Simulation summary

| compound | space group | system | functional | remark | result | measured |
|---|---|---|---|---|---|---|
| BaSrSb2O4Cl2 | Amm2 | - | r2SCAN | - | mean high-frequency relative permittivity 3.783; orientationally averaged refractive index in the long-wavelength limit 1.945 | - |
| scandium telluride (ScTe) | P63/mmc | +1.6% biaxial strain in the (0001) plane, other dimensions held | r2SCAN | - | average DOS within approximately ±0.2 eV of the Fermi level 0.630 states/eV per atom; elastic strain energy 5.686 meV per atom; avg. in-plane stress (+ = tension) 2.156 GPa | - |
| Mg4Rh4PbSi3 | I4mm | - | PET-MAD-S 1.6 (machine-learned potential) | - | volume 17 Å³ per atom | - |
| HfPtAgCu intermetallic | I-4m2 | - | PBEsol | - | product of resistivity and electron mean free path, averaged over directions 20.58 10⁻¹⁶ Ω m²; ab-plane ρ × λ 16.58 10⁻¹⁶ Ω m²; bulk resistivity × MFP, c direction 39.77 10⁻¹⁶ Ω m²; Poisson's ratio (Hill) 0.372; polycrystalline longitudinal elastic wave velocity vl 4.113 km s⁻¹; isotropic aggregate VS 1.857 km s⁻¹ | - |
| strontium calcium ruthenium phosphide (SrCaRu2P2) | Imma | - | PET-OMat-S (machine-learned potential) | doubtful: the cell and its end members may not have kept one structure | energy of mixing ΔE_mix (reference states: SrRuP and CaRuP, both in space group P4/nmm) -3.469 meV per atom | - |
| Rb2WO2F4 | C2/m | - | r2SCAN0+SOC | - | calculated E_gap 5.3 eV | - |
| yttrium gold nickel germanide (YAuNiGe2) | I-4m2 | - | PBEsol | - | formation energy -0.6 eV/atom | - |
| Mg3Zn2S3Se2 | R3m | at 3 GPa | r2SCAN | without LO-TO splitting | ω_max(Γ) 408 1/cm | - |
| MgGeO3 | R32 | - | rigid-ion Morse (force field) | without LO-TO splitting | ω_max(Γ) 847 1/cm | MgGeO3 (R-3): highest zone-centre phonon = 719 cm⁻¹ (powder, 293 K, Raman spectroscopy) |
| Mg4IrAuIn2 | P-6m2 | - | HSE06 | - | formation energy -0.4 eV/atom | - |
| NaLiS2 | P-6m2 | - | AFQMC | - | cohesive energy (E_coh) 3.144 eV/atom | - |
| Ti3ReNi2 | P4/mmm | -1.5% uniaxial strain along [100] | PBEsol | - | volume 14 Å³ per atom | - |